First-principles data

1. bcc Fe (No. 229): DFT-r2SCAN bulk modulus 177 GPa [experimental value: bulk modulus 160 GPa (approximate)]
2. PrCoGa2 (Cmmm): DFT-r2SCAN (remark: 4f moments left out) magnetic moment 0.00 μB/atom
3. Ge2WSe7 (No. 5): r2SCAN+rVV10 volume 26.2 Å³/atom
4. LiBiO2 (No. 43): optB86b-vdW density 7.58 g/cm³, energy above competing phases 111 meV/atom
5. KBaSbO4 (P4/nmm): DFT-HSE06 calculated least direct gap 3.88 eV, calculated band gap with spin-orbit coupling 3.66 eV
6. CuPt2ScO6 (No. 2): DFT-r2SCAN volume 11.2 Å³/atom
7. Mn2SiTeF6 (No. 5): r2SCAN+U volume 17.0 Å³/atom
8. CoPO4 (Pnma): r2SCAN+U largest altermagnetic splitting 0.10 eV, mean altermagnetic splitting 0.019 eV, lead of the best altermagnetic order over the best other 0.0 meV per magnetic atom
9. MnFeO2(OH) (No. 88): r2SCAN+U+rVV10 volume 10.0 Å³/atom
10. Ti2W5Fe6 (No. 166): DFT-r2SCAN magnetic moment 0.00 μB/atom
11. distorted inverse spinel LiCuVO4: DFT-r2SCAN largest atomic moment 0.67 μB, magnetisation 0.00 T, lead of parallel spins over the best other order -4 meV per magnetic atom [experimental value: ordered moment 0.31 μB (orthorhombically distorted inverse spinel, single crystal, for Cu, elastic neutron diffraction), saturation moment per atom 0.1643 μB (single crystal, in a saturating field, along c, 1.3 K, pulsed-field magnetisation)]
12. Cd4Fe6Te13 (I-43m): DFT-r2SCAN volume 36.2 Å³/atom